Calculated properties

Calculations on ZnWO4 in C2/c with rVV10 (remark: without LO-TO splitting) yield a highest zone-center phonon of 862 cm⁻¹. As measured, ZnWO4 (wolframite, monoclinic, P2/c) has a highest zone-centre phonon of 908 cm⁻¹ (powder, 300 K, Raman scattering).

Calculations on Pt2CuAl in Cmmm with GGA-PBEsol yield a density of states within about 0.2 eV of the Fermi level of 0.295 states/eV per atom, a mean Fermi velocity of 7.626 10⁵ m/s, a shear modulus (Hill average) of 83.68 GPa, a Young's modulus (Hill average) of 222.7 GPa, a Drude plasma energy (mean over directions) of 6.001 eV and a resistivity times mean free path, ρλ (mean over directions) of 10.90 10⁻¹⁶ Ω m².

Calculations on Lu4NO3 in Pm-3m with SevenNet-0 (machine-learned potential) yield a volume of 12.7 Å³ per atom.

With GGA-PBEsol, we obtain for SiZrCN in R3m a lowest optical phonon at the zone centre (negative if imaginary) of 182.8 cm⁻¹.

Calculations on ordered Mg0.2Cd0.4Zn0.4S in Imm2 (+0.5% biaxial strain parallel to (001)) with HSEsol yield a volume of 22.0 Å³ per atom.

With GGA-PBEsol, we obtain for BaMgAg2V2O8 in P-3 (under uniaxial strain of +1.5% in the [1-100] direction) a lowest optical phonon at the zone centre (negative if imaginary) of 29.71 cm⁻¹.

Calculations on W2MoNi in P4/mmm with PET-OMat-S (machine-learned potential) yield a formation energy of 0.15 eV per atom.

Calculations on PtAs in P-3m1 with PET-OMat-S (machine-learned potential) yield a bulk modulus of 117 GPa.

With r²SCAN, we obtain for PdGa3 in Cmcm a density of 7.609 g/cm³, a mean distance to the nearest neighbour of 2.580 Å, a lattice constant a of 5.056 Å, a lattice constant b of 12.12 Å, a lattice constant c of 4.494 Å and a mean distance from the Ga site to its 12 nearest neighbours of 2.941 Å.

Calculations on ordered Sc0.25Ga0.5Al0.25N in P3m1 (-4.5% biaxial strain parallel to (0001)) with GGA-PBEsol yield an energy relative to the unstrained cell of 58.95 meV/atom and a mean in-plane stress, positive in tension of -18.61 GPa.

With PBEsol+D3(BJ), we obtain for ordered BiTeI0.75Cl0.25 in Cm a hole mass (harmonic mean over directions) of 0.727 m_e.

Calculations on LuNbO4 in Cmc21 with rMS-RPBEl yield an electron effective mass of 1.50 electron masses.

With LDA, we obtain for ordered Hf0.5Zr0.5Ga in Amm2 a formation energy of -0.63 eV per atom.

With HSE, we obtain for SrOs2O6 in P-31m (+0.5% biaxial strain parallel to (0001)) a volume of 13.9 Å³ per atom.

With LDA, we obtain for Ga7P2N2Sb3 in R3m a density of states within about 0.4 eV of the Fermi level of 0.130 states/eV per atom.

Calculations on Ti3Ta3C2N4 in P3m1 with GGA-PBEsol yield a formation energy of -1.30 eV per atom.

With GGA-PBEsol, we obtain for In2NAs in P3m1 (+1.5% biaxial strain parallel to (10-10)) a calculated band gap of 0.00 eV.

Calculations on Y2Sc3AgSe8 in R3m with BEEF-vdW yield a formation energy of -1.57 eV per atom.

With HISS, we obtain for Y2BiO2 in I4/mmm (under uniaxial strain of +4.5% in the [100] direction) (remark: without LO-TO splitting) a highest zone-center phonon of 544 cm⁻¹.

Calculations on RbTlBa2Cl6 in R3 with GGA-PBEsol yield a volume of 36.9 Å³ per atom.

Calculations on ordered Hf2.5Ti0.5MoGa2 in Cm with r²SCAN yield a volume of 17.7 Å³ per atom.

With MS0, we obtain for WCo2 in Fd-3m (on the lattice of TaCo2) a density of states within about 0.2 eV of the Fermi level of 1.002 states/eV per atom, a spin polarisation near the Fermi level of 17.69 % and a largest spin moment on one atom of 1.611 μB.

Calculations on CsRbPdF4 in Pmmm with SevenNet-l3i5 (machine-learned potential) yield a lowest optical phonon at the zone centre (negative if imaginary) of 47.73 cm⁻¹.

With r²SCAN, we obtain for MnSi4 in Im-3m (remark: doubtful) a volume of 14.8 Å³ per atom.